Calculated properties

Pb5CdSe3Te3 in Pmm2 by HSEsol -> computed largest gap near E_F 0.798 eV, computed energy separation between the highest filled and lowest empty states 0.798 eV
Mn2Pt3Ni5 in P4/mmm by WC -> density of states N(E) averaged over approximately E_F ± 0.4 eV 1.290 states/eV per atom, spin polarization around the Fermi energy -10.87 %, maximum atom-resolved spin moment 3.393 Bohr magnetons
Hf4Pt3Au in Pm, Ni substituting for Au, 1 in 4 by r²SCAN -> unit cell dimension a 5.436 Å, lattice parameter b 4.353 Å, cell parameter along the c axis 6.332 Å, average distance from the dopant site to its 11 nearest neighbors 2.858 Å, per-atom volume change ΔV/V_0 -1.200 %
lithium hexafluorogermanate (Li2GeF6) in P42/mnm by r2SCAN+rVV10 -> mean atomic volume 9.9 Å^3/atom [measured: Li2GeF6 (P321): volume 10.48 Å³/atom (diffraction)]
B-tantalum pentoxide(110), 9.1 Å thick film by r²SCAN -> ionization energy 6.86 eV
IrPtGe4, (110) thin film, ~8 Å thick by HSEsol (remark: doubtful) -> density of states N(E) averaged over approximately E_F ± 0.2 eV 0.346 states/eV per atom
Cd3Hg3S5Te in Cm, neutral vacancy on the sulfur sublattice (site 3 of 3), periodic cell with 36 atoms by GGA-PBEsol -> average outward displacement of the defect's nearest neighbors -0.279 Å, maximum host-atom displacement 0.743 Å
TaWC2, (11-20) film, about 7 Å thick, with Mo for the outermost Ta by GGA-PBEsol -> E_vac − E_F 4.54 eV
Zn2SiF8 in C2/m, (001) surface, 8.5 Å film by r²SCAN -> ionization energy 8.80 eV
Hf2AlB6, (10-10) thin film, thickness ≈ 9 Å, indexed as {11-20} in the underlying hexagonal cell, Ti substituted for the outermost Hf by GGA-PBEsol -> density of states N(E) averaged over approximately E_F ± 0.2 eV 0.448 states/eV per atom
SrNi2P2(100) in I4/mmm, 11.7 Å thick film by HSE06 -> E_vac − E_F 3.66 eV
BaCa2MgSi2O8 in P-3, Sb substituting for Si, 1 in 6 by r2SCAN+rVV10 -> computed largest gap near E_F 2.214 eV, computed energy separation between the highest filled and lowest empty states 1.097 eV
ordered SrHf0.5Ti0.5O3 in I4/m by r²SCAN -> mean atomic volume 12.8 Å^3/atom
Ti2Ga in I4/mmm by BEEF-vdW -> density of states N(E) averaged over approximately E_F ± 0.4 eV 0.846 states/eV per atom
FeCuO3(0001) in R-3, 13.6 Å thick film by PET-OMat-S+D3(BJ) (machine-learned potential) (remark: not the ground state) -> surface energy σ 1.06 J m⁻²
KBiSSe(11-20) in R3m, 8.3 Å thick film by r²SCAN -> surface energy σ 0.31 J m⁻²
LiO3 in Imm2, (100) surface, 6.8 Å film by LDA (remark: doubtful: it includes the strain energy of another functional's geometry) -> surface energy σ 0.42 J m⁻²
strontium orthostannate (Sr2SnO4) in P42/ncm, strontium-site scandium, 1 out of 8 by r²SCAN -> energy of substitution 0.74 eV
Fe2Ga2S5 in P63/mmc, 2D form, 2-layer slab by HSE06 (remark: not the ground state) -> ionization energy 4.97 eV
SrRuP in P4/nmm by GGA-PBEsol -> bulk modulus B_0 44 GPa
TaNbMo6 in P4/mmm, neutral Nb-on-Ta antisite, 32-atom cell by HSE06 -> density of states N(E) averaged over approximately E_F ± 0.4 eV 0.411 states/eV per atom
TaGeTe4 in Cmc21 by rVV10 -> density of states N(E) averaged over approximately E_F ± 0.4 eV 0.432 states/eV per atom
FeCoPt2(110) in Pmmm, 6.5 Å thick film by GGA-PBEsol -> E_vac − E_F 5.24 eV
Cu8GaSiGe in Imm2 by r²SCAN -> average distance from Si to its 10 nearest neighbors 2.464 Å